NaCu3TiSe4 [P-43m] was studied in DFT-HSE06, where its calculated lowest direct bandgap equals 2.79 eV.

BaSb2O4 [P21/m, monoclinic] was studied in DFT-HSE06, where its calculated lowest direct bandgap equals 4.27 eV.

Within DFT-HSE06, ThHfN2F2 [P21, monoclinic] is found to have a calculated lowest direct bandgap of 4.27 eV and a mass density of 8.48 g/cm³.

NaPdPS4 [I4/mcm] was studied in DFT-HSE06, where its calculated lowest direct bandgap equals 2.56 eV.

Within DFT-HSE06, Ga2S3 [R-3m] is found to have a calculated lowest direct bandgap of 1.44 eV. In experiments on Ga2S3 (α, monoclinic, Cc), the optical gap is 3.44 eV.

Within r²SCAN+rVV10, TlSe3Cl [P2, monoclinic] is found to have a calculated lowest direct bandgap of 1.67 eV.

Within DFT-r2SCAN, Ca2RhH5 [I4mm, tetragonal] is found to have a calculated lowest direct bandgap of 0.88 eV.

TiGe2O6 [Cmmm] was studied in DFT-HSE06, where its calculated lowest direct bandgap equals 3.02 eV.

Rb2Mg2HF5 [P4/mmm, tetragonal] was studied in DFT-HSE06, where its calculated lowest direct bandgap equals 7.60 eV.

Within HSE06+D3, Na2(NH2)Br [Cmm2, orthorhombic] is found to have a calculated lowest direct bandgap of 4.10 eV, a mass density of 2.70 g/cm³ and an E_compound − E_competing phases of 38 meV/atom.

Within DFT-HSE06, Sn2P2Se6 [P21/c] is found to have a calculated lowest direct bandgap of 1.88 eV. Experiment gives it a band gap of 1.73 eV (single crystal).

GaOF [Pmn21, orthorhombic] was studied in DFT-HSE06, where its calculated lowest direct bandgap equals 4.22 eV.

Na2AgBi [Cmcm] was studied in DFT-r2SCAN, where its calculated lowest direct bandgap equals 0.91 eV.

SrBiO2Cl [Cmcm, orthorhombic] was studied in DFT-HSE06, where its calculated lowest direct bandgap equals 4.58 eV, its calculated E_g (with SOC) equals 4.22 eV, its mass density equals 5.98 g/cm³ and its E_compound − E_competing phases equals 7 meV/atom. When SrBiO2Cl (Cmcm) is measured, the band gap is 3.5 eV (powder).

CdZnGe2O6 [C2/c, monoclinic] was studied in DFT-HSE06, where its calculated lowest direct bandgap equals 3.66 eV, its mass density equals 5.77 g/cm³ and its E_compound − E_competing phases equals 20 meV/atom.

Within DFT-HSE06, Na2V3O6F5 [Cc, monoclinic] is found to have a calculated lowest direct bandgap of 3.65 eV.